RPA, on RPBE's structures predicts that the (0001) surface of ZnAl [R-3m] (sites: 1) has a H adsorption energy (RPA) of 0.47 eV.
r2SCAN predicts that orthorhombic NiVO$_{4}$ [Cmcm] has a heat of formation of -1.85 eV per atom.
HSE06 with spin-orbit coupling where it matters, at 300 K gives rutile GeO$_{2}$ [P4$_{2}$/mnm] an electron density-of-states effective mass (HSE06) of 0.28 m₀.
r2SCAN gives the (12-34) surface of Sc3AgGa2 [P-3m1] a surface formation energy of 1.40 J/m2.
HSE06 predicts that orthorhombic PbTi$_{2}$SnO$_{6}$ [Amm2] has a calculated bandgap energy of 2.48 eV.
r2SCAN+rVV10 gives the orthorhombic BaLa$_{2}$O$_{4}$ (001) surface [Pnma] an ionisation energy of 4.62 eV.
r2SCAN+rVV10 gives monoclinic As$_{4}$Te$_{5}$Se [Cm] a formation energy of the most stable exchange antisite pair of 0.44 eV.
r2SCAN predicts that tetragonal La$_{3}$BiO$_{2}$ [I4/mmm] has a magnetic moment per atom of 0.00 Bohr magnetons per atom.
r2SCAN predicts that rhombohedral YNbN$_{2}$ [R$\bar{3}$m] has a bulk elastic modulus of 242 GPa.
r2SCAN predicts that triclinic Y$_{7}$Zr$_{8}$TiN$_{16}$ [P$\bar{1}$] has a V/N of 12.9 Å^3/atom.
r2SCAN+rVV10 predicts that cubic LaY$_{3}$O$_{6}$ [Ia$\bar{3}$] has a V/N of 15.6 Å^3/atom.
r2SCAN gives SrSi2-type BaSi$_{2}$ a V/N of 25.5 Å^3/atom. Experiment gives BaSi2 (P-3m1) a volume of 25.20 Å³/atom (diffraction).
r2SCAN gives the (111) surface of TaBe [Cmcm] a work function Φ of 4.77 eV.
r2SCAN predicts that the (20-1) surface of Y3CuGe3 [C2/m] has a work function Φ of 2.75 eV.
r2SCAN+U+rVV10 gives tetragonal NiNb$_{2}$O$_{6}$ [P4$_{2}$/mnm] a heat of formation of -2.60 eV per atom.
evGW0 gives BaCa(O2)2 [P-1] a calculated bandgap energy of 6.15 eV.
r2SCAN+rVV10 gives the orthorhombic Hf$_{2}$NbIn (221) surface [Cmcm] a work function Φ of 4.36 eV.
r2SCAN predicts that rhombohedral La$_{2}$Pt$_{6}$Al [R$\bar{3}$m] has a heat of formation of -1.06 eV per atom.
r2SCAN gives the (10-10) surface of WRu3 [P63/mmc] a work function Φ of 4.76 eV.
r2SCAN+D4 predicts that trigonal AuBi$_{2}$ [P$\bar{3}$m1] has a magnetic moment per atom of 0.00 Bohr magnetons per atom.
r2SCAN gives monoclinic PrSbO$_{4}$ [P2$_{1}$/c] (remark: 4f moments left out) a magnetic moment per atom of 0.00 Bohr magnetons per atom.
HSE06 gives orthoenstatite-type MgGeO$_{3}$ a calculated smallest direct band-gap energy E$_{g}$,dir of 5.03 eV, a density ρ of 4.25 g/cm³ and a decomposition energy (negative if stable) of -14 meV/atom. Experimentally, it has an optical gap of 5.68 eV (polycrystal, 295 K, diffuse reflectance). Experimentally, MgGeO3 (ilmenite, R-3) has a density of 4.97 g/cm³.
HSE06 gives monoclinic KBa$_{2}$I$_{5}$ [P2$_{1}$/c] a calculated smallest direct band-gap energy E$_{g}$,dir of 4.64 eV.
r2SCAN predicts that V$_{Al}^{×}$ in cubic Zr$_{6}$Rh$_{7}$Al$_{16}$ [Fm$\bar{3}$m] has a change in total supercell magnetisation on introducing a vacancy of -3.28 μB.
r2SCAN+rVV10 predicts that CuHg2AlS4 [I-4] has a density ρ of 5.98 g/cm³, a decomposition energy (negative if stable) of 18 meV/atom and an E$_{coh}$ of 3.30 eV per atom.
r2SCAN gives the orthorhombic Cs$_{2}$LiVO$_{4}$ (010) surface [Cmc2$_{1}$] an ionisation energy of 4.20 eV.
r2SCAN gives the α-SrTa$_{2}$O$_{6}$ (101) surface (on: anion) an adsorption energy of atomic hydrogen on a surface anion of 0.88 eV.
r2SCAN gives Sr2CaIrO6 [P21/c] a V/N of 13.8 Å^3/atom.
r2SCAN gives Ta5Be2As [I4/mcm] a V/N of 15.0 Å^3/atom.
the study of doping limits (r2SCAN+rVV10, against HSE06's band edges) predicts that monoclinic Ba$_{2}$GeP$_{2}$ [P2$_{1}$/c] has an n-type doping limit below the conduction band minimum of -0.54 eV and a p-type doping limit relative to the valence band maximum of -0.17 eV.
r2SCAN predicts that orthorhombic MgCd$_{3}$S$_{4}$ [Pmn2$_{1}$] has a density ρ of 4.11 g/cm³ and a decomposition energy (negative if stable) of 7 meV/atom.
r2SCAN, for its lowest face gives orthorhombic GdRu$_{2}$Si [Cmcm] a surface energy of 1.68 J/m2 and an electron work function of 4.05 eV.